Task: estimate the DFT (PBEsol) result for carbon dioxide (CO$_{2}$) [C222$_{1}$, no. 20].
Answer: calculated density 3.096 g/cm3, average nearest-neighbor distance 1.381 Å, cell parameter a 3.888 Å, b-axis length 7.153 Å, c lattice constant 6.789 Å and avg. NN distance at the C site (4 neighbors) 1.389 Å
In the lab, CO2 (solid, Pa-3) shows a density of 1.6 g/cm³ (solid CO2, low temperature).

Task: estimate the HSE06 hybrid DFT result for dilithium disulfide (LiS) [P$\bar{6}$m2, no. 187].
Answer: calculated density 1.923 g/cm3, average nearest-neighbor distance 2.362 Å, cell parameter a 3.945 Å, c lattice constant 4.997 Å and avg. NN distance at the Li site (6 neighbors) 2.603 Å

Task: estimate the r2SCAN meta-GGA result for ordered Si$_{0.5}$Sn$_{0.5}$ [R$\bar{3}$m, no. 166].
Answer: calculated density 4.496 g/cm3, average nearest-neighbor distance 2.555 Å, cell parameter a 4.209 Å, c lattice constant 21.20 Å and avg. NN distance at the Sn site (4 neighbors) 2.689 Å

Q: What does r2SCAN meta-GGA give for ordered Cs$_{0.2}$K$_{0.8}$Cl [Immm, no. 71]?
A: The calculated density is 2.300 g/cm3, the average nearest-neighbor distance is 3.150 Å, the cell parameter a is 4.522 Å, the b-axis length is 6.511 Å, the c lattice constant is 22.88 Å and the avg. NN distance at the K site (6 neighbors) is 3.199 Å.

Q: What does DFT (PBEsol) give for ordered Ti$_{0.25}$Hf$_{0.25}$Zr$_{0.5}$ [P4/mmm, no. 123]?
A: The calculated density is 8.196 g/cm3, the average nearest-neighbor distance is 3.077 Å, the cell parameter a is 4.351 Å, the c lattice constant is 4.374 Å and the avg. NN distance at the Ti site (12 neighbors) is 3.082 Å.

Q: What does r²SCAN+D3(BJ) give for Sn$_{4}$ZrS$_{4}$Se$_{6}$ [P3m1, no. 156]?
A: The calculated density is 5.204 g/cm3, the average nearest-neighbor distance is 2.639 Å, the cell parameter a is 3.756 Å, the c lattice constant is 30.51 Å and the avg. NN distance at the Zr site (6 neighbors) is 2.633 Å.

Q: What does r2SCAN meta-GGA give for Ba$_{3}$Y$_{4}$O$_{9}$ [R3, no. 146]?
A: The calculated density is 5.555 g/cm3, the average nearest-neighbor distance is 2.307 Å, the cell parameter a is 6.095 Å, the c lattice constant is 25.41 Å and the average distance from Ba to its 3 nearest neighbors is 2.680 Å.
Measurements on it find a = 6.11, c = 25.187 Å (293 K, X-ray and neutron powder diffraction).

Q: What does HSE06 hybrid DFT give for K3OCl [P4/mbm]?
A: The calculated density is 2.057 g/cm3, the average nearest-neighbor distance is 2.749 Å, the cell parameter a is 7.203 Å, the c lattice constant is 5.253 Å and the avg. NN distance at the Cl site (12 neighbors) is 3.656 Å.

Q: What does r2SCAN meta-GGA give for Sc$_{3}$In$_{3}$YN$_{7}$ [R3m, no. 160]?
A: The calculated density is 6.393 g/cm3, the average nearest-neighbor distance is 2.299 Å, the cell parameter a is 3.293 Å, the c lattice constant is 55.27 Å and the avg. NN distance at the Y site (6 neighbors) is 2.358 Å.

Task: estimate the r2SCAN meta-GGA result for ZrTa$_{2}$W$_{3}$ [P2/m, no. 10].
Answer: calculated density 16.05 g/cm3, average nearest-neighbor distance 2.794 Å, cell parameter a 2.842 Å, b-axis length 4.549 Å, c lattice constant 8.042 Å and angle β between the conventional lattice vectors a and c 90.52 degrees

Task: estimate the r2SCAN meta-GGA result for LaY3O [P4/mmm].
Answer: calculated density 5.469 g/cm3, average nearest-neighbor distance 2.674 Å, cell parameter a 4.797 Å, c lattice constant 5.564 Å, average distance from La to its 2 nearest neighbors 2.782 Å and average distance from Y to its 2 nearest neighbors 2.729 Å

Task: estimate the r²SCAN+D3(BJ) result for TeSe$_{2}$ [C2, no. 5] (-2.25% biaxial strain in the (010) plane).
Answer: calculated density 5.574 g/cm3 and relative change in the (010) interplanar spacing 2.836 %

Task: estimate the r2SCAN meta-GGA result for MgCu$_{3}$B [Pm$\bar{3}$m, no. 221].
Answer: calculated density 6.016 g/cm3, average nearest-neighbor distance 2.147 Å, cell parameter a 3.965 Å and avg. NN distance at the Cu site (2 neighbors) 1.982 Å

Q: What does DFT (PBEsol) give for Pb$_{2}$Ge$_{2}$PAs$_{3}$ [C2, no. 5]?
A: The calculated density is 6.855 g/cm3, the average nearest-neighbor distance is 2.495 Å, the cell parameter a is 10.44 Å, the b-axis length is 7.023 Å, the c lattice constant is 6.957 Å and the angle β between the conventional lattice vectors a and c is 129.2 degrees.

Q: What does r2SCAN meta-GGA give for AgZn2AlTe4 [I-42m]?
A: The calculated density is 5.435 g/cm3, the average nearest-neighbor distance is 2.656 Å, the cell parameter a is 6.231 Å, the c lattice constant is 12.21 Å and the avg. NN distance at the Ag site (4 neighbors) is 2.772 Å.

Q: What does r2SCAN meta-GGA give for AlAsSiO [P4/nmm, no. 129]?
A: The calculated density is 3.761 g/cm3, the average nearest-neighbor distance is 2.161 Å, the cell parameter a is 3.461 Å, the c lattice constant is 10.76 Å and the avg. NN distance at the Al site (4 neighbors) is 1.894 Å.